InGaTe2, Zn substituting for In in a sheet, 1 in 9 | r²SCAN | a-axis lattice constant: 4.216 Å | thickness excluding van der Waals radii: 5.296 Å | average distance from the impurity site to the 4 nearest atoms: 2.592 Å | ΔA_atom/A_atom: 0.335 %
zinc-blende AlN, Co_Al, 6.25% Co | GGA-PBEsol | calculated HOMO-LUMO energy gap ΔE_HL: 0.000 eV
tetragonal Ti2ZnSn (P4/mmm), Sb_Sn, 1 in 8 | SOGGA11 | density of states N(E) averaged over approximately E_F ± 0.4 eV: 0.860 states/eV per atom
zircon ScVO4, Ti_V, 1 in 8 | HSE | calculated width of the largest electronic gap close to E_F: 3.542 eV | calculated HOMO-LUMO energy gap ΔE_HL: 0.714 eV | cell spin magnetic moment: 1 μB | maximum spin magnetic moment on a single atom: 0.225 μB; vs measured: undoped ScVO4 (I41/amd): optical gap = 3.49 eV (77 K, lowest band of the luminescence excitation spectrum)
monoclinic CoPS (P21/c), (010) face, 10.7 Å film | r²SCAN+rVV10 | E_vac − E_VBM: 5.2 eV
tetragonal Ba4In2O (I41/amd), (001) face, 15.2 Å film | HSE | density of states N(E) averaged over approximately E_F ± 0.2 eV: 0.907 states/eV per atom
hexagonal MnRh6SiAs3 (P-6m2), As_Rh^{0} (4-fold site), 33-atom cell | r²SCAN+rVV10 | density of states N(E) averaged over approximately E_F ± 0.4 eV: 0.451 states/eV per atom | spin polarisation in the vicinity of the Fermi level: -6.41 % | cell spin magnetic moment: 13.66 μB | maximum spin magnetic moment on a single atom: 4.483 μB
tetragonal IrPtSn4 (P4/mmm) | HSE (remark: doubtful: it includes the strain energy of another functional's geometry) | formation energy: -0.5 eV per atom